Ti2GaS in R3m; SevenNet-l3i5 (machine-learned potential) (remark: without LO-TO splitting); top zone-centre optical mode: 372 cm^-1
lanthanum gallium selenide (LaGaSe₂) in #4; r2SCAN meta-GGA (remark: without LO-TO splitting); top zone-centre optical mode: 225 cm^-1
magnesium cadmium selenide (MgCdSe₂) in #8, at 1 GPa; GGA-PBEsol (remark: without LO-TO splitting); top zone-centre optical mode: 296 cm^-1
P in #166, at 4 GPa; HSE06+D3 (remark: without LO-TO splitting); top zone-centre optical mode: 627 cm^-1 [observed: P (orthorhombic A17 black phosphorus, Cmce) at ambient pressure: highest zone-centre phonon = 467 cm⁻¹ (Raman)]
nickel telluride (Ni₂Te) in #63, +1.5% biaxial strain in the (010) plane, other dimensions held; r2SCAN+rVV10 (remark: without LO-TO splitting); top zone-centre optical mode: 273 cm^-1
SiF₄ in #217, at 4 GPa; r2SCAN+D3(BJ) (remark: without LO-TO splitting); top zone-centre optical mode: 985 cm^-1
K2Na2OSe in P4mm, -1.6% biaxial strain in the (100) plane; r2SCAN meta-GGA (remark: without LO-TO splitting); top zone-centre optical mode: 271 cm^-1
B₂Cl₃I₃ in #174, at 0.5 GPa; DFT-LDA (remark: without LO-TO splitting); top zone-centre optical mode: 931 cm^-1